When Na<sub>3</sub>AgGe<sub>2</sub>S<sub>6</sub> (P1, triclinic) is calculated with r²SCAN, the crystallographic density D<sub>x</sub> is 2.943 g/cm^3, the nearest-neighbor distance averaged over all atoms is 2.361 Å, the a-axis lattice constant is 5.971 Å, the unit cell dimension b is 7.383 Å, the cell length c is 7.525 Å and the mean separation ⟨d⟩ between silver and its 4 closest neighbors is 2.616 Å. When Sn incorporated on the Sb sublattice (Sn<sub>Sb</sub>) (site 3 of 4) in a sheet of Sb<sub>4</sub>S<sub>3</sub>SeTe<sub>2</sub> (1 out of 16) is calculated with PBEsol, the a-axis lattice constant is 4.015 Å, the unit cell dimension b is 6.947 Å, the thickness between the outermost atoms is 6.968 Å, the mean distance between the dopant and its 6 nearest neighbours is 2.888 Å and the per-atom area change ΔA/A<sub>0</sub> is -0.116 %. When the (100) surface plane of Sr<sub>2</sub>RuNbO<sub>6</sub> (I4/m, tetragonal) (film thickness 8.4 Å) is calculated with PBEsol, the work function Φ is 4.0 eV. When a neutral vacancy on the S sublattice (V<sub>S</sub>) in wurtzite zinc sulfide (supercell of 36 atoms, under sulfur-rich conditions) is calculated with r²SCAN, the E<sub>f</sub> is 4.2 eV. When the (100) surface of WMoGe2Si2 (C2/m) (8.0 Å film) is calculated with PBEsol, the work function Φ is 4.5 eV. We ran r²SCAN on a neutral vacancy on the O sublattice (V<sub>O</sub>) (next to 2 Cu) in distrontium cuprate (Sr<sub>2</sub>CuO<sub>3</sub>) (Immm, orthorhombic) (cell size N<sub>atoms</sub> = 30) and found that its DOS within ~0.4 eV of E<sub>F</sub> is 0.140 states/eV per atom. Measurements on SnSSe (alloy, P-3m1) find a band gap of 1.59 eV (nanostructure, diffuse reflectance). We ran HSE06 on 1T-SnSSe and found that its calculated E<sub>g</sub> is 1.4 eV. We ran r2SCAN+SOC on a (11-20)-oriented slab of HfZr (roughly 10 Å in thickness, outermost Hf sites occupied by Ga) and found that its work function Φ is 3.6 eV. When the (101) surface plane of L10 PdPt (film thickness 9.0 Å) is calculated with r2SCAN+D3(BJ)-ATM, the calculated E<sub>g</sub> is 0.0 eV. When YAu<sub>4</sub>Ag (F-43m, cubic) is calculated with PBE, the DOS within ~0.4 eV of E<sub>F</sub> is 0.472 states/eV per atom. When the neutral O self-interstitial (O<sub>i</sub>) in M'-yttrium tantalate (cell size N<sub>atoms</sub> = 24) is calculated with PBE, the greatest distance moved by any host atom is 0.933 Å. We ran PBEsol on an isolated sheet of NbWMoS<sub>6</sub> (Cm, monoclinic) (N = 2 layers) and found that its work function Φ is 5.9 eV.